Calculated properties

Within r2SCAN, RbBO2 in Fd-3m (remark: without LO-TO splitting) is found to have a maximum zone-center phonon frequency (no LO-TO splitting) of 994 cm^-1.

NaAlSe2 in I-42d was studied in r2SCAN+rVV10 (remark: without LO-TO splitting), where its maximum zone-center phonon frequency (no LO-TO splitting) equals 386 cm^-1.

Within r2SCAN, rhombohedral Na3SbSeS3 in No. 160 (remark: without LO-TO splitting) is found to have a maximum zone-center phonon frequency (no LO-TO splitting) of 380 cm^-1.

Within r2SCAN, monoclinic BaBe2(PO4)2 in No. 14 (remark: without LO-TO splitting) is found to have a maximum zone-center phonon frequency (no LO-TO splitting) of 1196 cm^-1.

Within r2SCAN, Li5H4F in R3m (remark: without LO-TO splitting) is found to have a maximum zone-center phonon frequency (no LO-TO splitting) of 1144 cm^-1.

SeO2 in Pmc21 was studied in r2SCAN (remark: without LO-TO splitting), where its maximum zone-center phonon frequency (no LO-TO splitting) equals 957 cm^-1.

WOBr3 in C2/m was studied in r2SCAN (remark: without LO-TO splitting), where its maximum zone-center phonon frequency (no LO-TO splitting) equals 464 cm^-1.

rhombohedral Li2TiWO6 in No. 146 was studied in r2SCAN (remark: without LO-TO splitting), where its maximum zone-center phonon frequency (no LO-TO splitting) equals 921 cm^-1.

thenardite-type Cd2SiO4 was studied in r2SCAN (remark: without LO-TO splitting), where its maximum zone-center phonon frequency (no LO-TO splitting) equals 936 cm^-1.

cubic BaTiO3 in No. 217 was studied in r2SCAN (remark: without LO-TO splitting), where its maximum zone-center phonon frequency (no LO-TO splitting) equals 747 cm^-1. Experiment gives BaTiO3 (P4mm) a highest zone-centre phonon of 515 cm⁻¹ (single crystal, Raman).

Within r2SCAN, orthorhombic BaSbF5 in No. 57 (remark: without LO-TO splitting) is found to have a maximum zone-center phonon frequency (no LO-TO splitting) of 528 cm^-1.

Within r2SCAN+rVV10, orthorhombic KBeF3 in No. 62 (remark: without LO-TO splitting) is found to have a maximum zone-center phonon frequency (no LO-TO splitting) of 954 cm^-1.